Calculations on CuAlTi<sub>2</sub>O<sub>6</sub> (No. 146) with MACE-MPA-0 (machine-learned potential) yield a C44 of 61.57 GPa, a ν<sub>H</sub> of 0.325, a polycrystalline P-wave velocity of 7.906 km/s, a transverse acoustic velocity v<sub>T</sub> in polycrystalline form of 4.024 km/s and a Debye temperature (elastic) of 620.6 K.
Calculations on ordered Ge<sub>0.2</sub>Si<sub>0.8</sub>C (No. 160) with PET-OMat-S (machine-learned potential) yield a C44 of 150.1 GPa, a ν<sub>H</sub> of 0.161, a Vickers hardness (empirical model) of 26.37 GPa, a polycrystalline P-wave velocity of 10.72 km/s, a transverse acoustic velocity v<sub>T</sub> in polycrystalline form of 6.812 km/s and a Debye temperature (elastic) of 1008 K.
Calculations on K<sub>2</sub>TaBiO<sub>6</sub> (No. 123) with GGA-PBE yield a C44 of 70.97 GPa, a ν<sub>H</sub> of 0.184, a polycrystalline P-wave velocity of 5.950 km/s, a transverse acoustic velocity v<sub>T</sub> in polycrystalline form of 3.704 km/s and a Debye temperature (elastic) of 502.5 K.
With PET-OMat-S (machine-learned potential), we obtain for CoPtNi2 (R-3m) a C44 of 78.09 GPa, a ν<sub>H</sub> of 0.300, a polycrystalline P-wave velocity of 5.223 km/s, a transverse acoustic velocity v<sub>T</sub> in polycrystalline form of 2.791 km/s and a Debye temperature (elastic) of 401.9 K.
With MACE-MPA-0 (machine-learned potential), we obtain for TiCrCN (No. 123) (remark: not the ground state) a C44 of 101.2 GPa.
Calculations on SrCd<sub>2</sub>F<sub>6</sub> (No. 164) with SevenNet-l3i5 (machine-learned potential) yield a C44 of 35.82 GPa, a ν<sub>H</sub> of 0.359, a polycrystalline P-wave velocity of 4.754 km/s, a transverse acoustic velocity v<sub>T</sub> in polycrystalline form of 2.230 km/s and a Debye temperature (elastic) of 304.6 K.
In the lab, unstrained MnH2O2 (P-3m1) shows an ordered moment of 4.95 μB (for Mn, at a low temperature). With DFT-LDA, we obtain for MnH2O2 (P-3m1) (on the lattice of MgH2O2) a C44 of 37.19 GPa, a largest local spin magnetic moment μ<sub>spin</sub> of 4.779 μ_B and a ν<sub>H</sub> of 0.323.
With PET-OMat-S (machine-learned potential), we obtain for HgZn<sub>2</sub>S<sub>2</sub>Se (No. 156) a C44 of 22.00 GPa.
With PET-OMat-S (machine-learned potential), we obtain for MoGe<sub>2</sub>C<sub>3</sub> (No. 186) a C44 of 63.06 GPa.
Calculations on Al<sub>6</sub>P<sub>5</sub>As (No. 156) with GFN1-xTB (tight binding) yield a C44 of 31.10 GPa.
With MACE-MPA-0 (machine-learned potential), we obtain for TaNbFe<sub>4</sub>In<sub>2</sub> (No. 166) a C44 of 68.71 GPa.
Calculations on ordered Si<sub>0.5</sub>Ge<sub>0.5</sub> (No. 166) (using the SiSn cell parameters) with GFN1-xTB (tight binding) yield a C44 of 26.99 GPa, a ν<sub>H</sub> of 0.235, a polycrystalline P-wave velocity of 5.185 km/s, a transverse acoustic velocity v<sub>T</sub> in polycrystalline form of 3.051 km/s and a Debye temperature (elastic) of 337.8 K.
Calculations on AuAsO<sub>2</sub> (No. 166) with MACE-MPA-0 (machine-learned potential) yield a C44 of 22.87 GPa, a ν<sub>H</sub> of 0.364, a polycrystalline P-wave velocity of 3.860 km/s, a transverse acoustic velocity v<sub>T</sub> in polycrystalline form of 1.785 km/s and a Debye temperature (elastic) of 242.1 K.
With EAM (force field), we obtain for CoCu2 (P-3m1) a C44 of 46.16 GPa, a ν<sub>H</sub> of 0.316, a polycrystalline P-wave velocity of 4.838 km/s, a transverse acoustic velocity v<sub>T</sub> in polycrystalline form of 2.509 km/s and a Debye temperature (elastic) of 369.4 K.
Calculations on InGaBP<sub>3</sub> (No. 156) with PET-OMAD-S (machine-learned potential) yield a C44 of 37.84 GPa, a ν<sub>H</sub> of 0.290, a Vickers hardness (empirical model) of 6.268 GPa, a polycrystalline P-wave velocity of 5.736 km/s, a transverse acoustic velocity v<sub>T</sub> in polycrystalline form of 3.117 km/s and a Debye temperature (elastic) of 390.2 K.
With GGA-PBE, we obtain for 2H-indium monoarsenide a C44 of 20.15 GPa.